- C6H16Al2Cl4N2 (P-1), at p = 1 GPa: r²SCAN+D3(BJ) m_e* 0.89 m_0
- Sr2Mn4PbSi3 (Amm2): PET-OMat-S (machine-learned potential) formation enthalpy -0.19 eV/atom
- In3ScS6 (R-3), (10-10) in-plane biaxial strain of -0.5%: PET-OMat-S (machine-learned potential) volume per atom 22.4 Å3/atom
- AlCo2Si (Fm-3m), nonmagnetic calculation: OFR2 volume per atom 10.6 Å3/atom
- Al3Ir3NbTa2 (Amm2): TM density of electronic states g(E) within roughly 0.2 eV on either side of the Fermi level 0.416 states/eV per atom
- RhIr3La2Ge4 (P-4m2): DFT (PBEsol) reflectance at 589 nm 48.91 %, real refractive index (589 nm) 2.732, extinction coefficient k at 589 nm 2.732, real refractive index (193 nm) 1.974, extinction coefficient k at 193 nm 2.043
- MgZnO2 (P3m1): PBEsol+D3(BJ) (remark: doubtful: it includes the strain energy of another functional's geometry) formation enthalpy -2.08 eV/atom
- ZnLiNaS2 (P3m1), in the NaLiZnSe2 lattice: HSE06 hybrid DFT m_e* 0.23 m_0
- UGe3 (Pm-3m): HSE06 hybrid DFT volume per atom 18.0 Å3/atom; vs expt.: volume 18.60 Å³/atom (diffraction)
- Al2RuCu (P4/mmm): r2SCAN meta-GGA unit-cell edge length a 3.016 Å, lattice parameter c 17.33 Å, density 6.905 g/cc, average nearest-neighbor distance ⟨d_NN⟩ 2.542 Å
- Co9B2Ge4 (I-42m), [001] axis strained uniaxially by +3%: DFT (PBEsol) volume per atom 10.7 Å3/atom
- GdNi2P2 (I4/mmm): HSE06 hybrid DFT density of electronic states g(E) within roughly 0.2 eV on either side of the Fermi level 0.218 states/eV per atom, spin polarization around the Fermi energy 6.20 %, largest local spin magnetic moment μ_spin 6.886 Bohr magnetons
- Sn3Ge2Si3 (P3m1), at 1 GPa: MGGAC density of electronic states g(E) within roughly 0.2 eV on either side of the Fermi level 0.122 states/eV per atom
- MoNiAg2Al6 (Amm2), at 3 GPa: BEEF-vdW density of electronic states g(E) within roughly 0.2 eV on either side of the Fermi level 0.323 states/eV per atom
- Al2GaInSb4 (P222), shear strain of +2.25% between the [010] and [100] directions: DFT (PBEsol) density of electronic states g(E) within roughly 0.2 eV on either side of the Fermi level 0.385 states/eV per atom, E_strained − E_unstrained 1.158 meV per atom, τ_shear 0.632 GPa
- CrGaB2O6 (R-3): DFT (PBEsol) (remark: doubtful) directionally averaged hole effective mass (harmonic mean) 3.911 m_0
- NpOSe (P4/nmm): HSE06 hybrid DFT (remark: doubtful: the cells may be in different spin or electronic states, so their differences needn't come from the stated change) net spin moment 1.00 μB/atom
- Co3Ni (R-3m), -3% biaxial strain in the (0001) plane: MEAM (force field) volume per atom 10.6 Å3/atom
- RbNiO6I (P312): DFT-LDA volume per atom 14.9 Å3/atom
- Cu5V4O12 (C2/c): r2SCAN meta-GGA Cu-site bond distance averaged over the first neighbor shell 2.045 Å
- WAlO4 (Cmmm), -0.75% biaxial strain in the (001) plane: r2SCAN meta-GGA density of electronic states g(E) within roughly 0.2 eV on either side of the Fermi level 0.155 states/eV per atom, E_strained − E_unstrained 1.859 meV per atom, average in-plane stress (tensile positive) -4.089 GPa
- ZrS2 (P63mc), +0.5% biaxial strain in the (0001) plane: r²SCAN+D3(BJ) volume per atom 23.1 Å3/atom
- Mg4Pb (P-3m1): MACE-MPA-0 (machine-learned potential) (remark: without LO-TO splitting) ω_max(Γ) 219 cm⁻¹
- CuCaF6 (R-3): vdW-DF-C09 spin polarization around the Fermi energy 99.53 %, largest local spin magnetic moment μ_spin 0.467 Bohr magnetons
- AlPtTa6 (Pm-3), in the V6PtAl lattice: r2SCAN meta-GGA average nearest-neighbor distance ⟨d_NN⟩ 2.460 Å, mean distance between the tantalum site and the 14 closest atoms 2.778 Å
- CoF2 (Pa-3), up-up-down-down magnetic structure: DFT (PBEsol) average nearest-neighbor distance ⟨d_NN⟩ 2.030 Å
- LiLuO2 (I41/amd), +0.75% biaxial strain in the (110) plane: PET-OMat-S (machine-learned potential) E_strained − E_unstrained 0.871 meV per atom, average in-plane stress (tensile positive) 1.576 GPa
- C5H5Cl3Ti (P21/m), at 0.5 GPa: DD-RSH-CAM calculated energy band gap 5.54 eV
- Cs2HAuBr6 (I4/mmm): HSE12 calculated energy band gap 2.61 eV
- RuMoNb2 (P4/mmm): OFR2 volume per atom 16.0 Å3/atom
- V4ZrSe10 (P-3m1): r²SCAN+rVV10 formation enthalpy -0.95 eV/atom
- Sn2InNi9 (P4/mmm): DFT-LDA density of electronic states g(E) within roughly 0.4 eV on either side of the Fermi level 1.058 states/eV per atom